Calculated properties

Task: estimate the r2SCAN result for HgLuBr₃ (space group Pm3̄m, #221).
Answer: total magnetic moment per atom 0.0 μB per atom

Task: estimate the r²SCAN+U result for double perovskite ReFeCa₂O₆.
Answer: highest magnetic moment on any atom 3.44 Bohr magnetons, magnetic polarization J 0.30 T and energetic preference for ferromagnetism over the lowest-lying alternative ordering 25 meV per magnetic atom
As measured, it has an ordered moment of 4.2 μB (monoclinic double perovskite, low-temperature phase 2, for Fe, 2 K, neutron powder diffraction) and a saturation moment per atom of 0.24 μB (double perovskite).

Q: What does r²SCAN+rVV10 give for Ca2Ni5Ga (space group P-3m1) (remark: the magnetic order is undecided)?
A: The highest magnetic moment on any atom is 0.53 Bohr magnetons, the magnetic polarization J is 0.10 T, the abs(P(EF)) is 16 % and the energetic preference for ferromagnetism over the lowest-lying alternative ordering is 0.0 meV per magnetic atom.

Task: estimate the r²SCAN+D4 result for (SBrF2)(BF4) (space group P21/m).
Answer: mean atomic volume 15 Å³ per atom

Q: What does r²SCAN+U give for dicalcium germanate (Ca₂GeO₄) (space group Fd3̄m, #227)?
A: The formation energy per atom is -2.7 eV per atom.

Q: What does r2SCAN give for WCrCl₆ (space group Cm, #8)?
A: The mean atomic volume is 23 Å³ per atom.

Task: estimate the r2SCAN result for Ga₃Ni₅Sr (space group Cmcm, #63).
Answer: mean atomic volume 15 Å³ per atom

Q: What does r²SCAN+rVV10 give for NbTaS₄ (space group P6̄m2, #187)?
A: The density ρ is 5.72 g cm⁻³ and the N(EF) is 0.651 per eV per atom.

Q: What does r²SCAN+rVV10 give for BiLaI₆ (space group P6̄, #174)?
A: The formation energy per atom is -1.1 eV per atom.

Task: estimate the r2SCAN result for Hf₂BaO₅ (space group I4/mcm, #140).
Answer: formation energy per atom -3.5 eV per atom

Task: estimate the r²SCAN+U result for iron difluoride (FeF₂) (space group P2/m, #10).
Answer: mean atomic volume 12 Å³ per atom
Experimentally, FeF2 (P42/mnm) has a volume of 12.16 Å³/atom (diffraction).

Q: What does PBE give for Ta₂Ge (space group I4/mcm, #140)?
A: The total magnetic moment per atom is 0.0 μB per atom.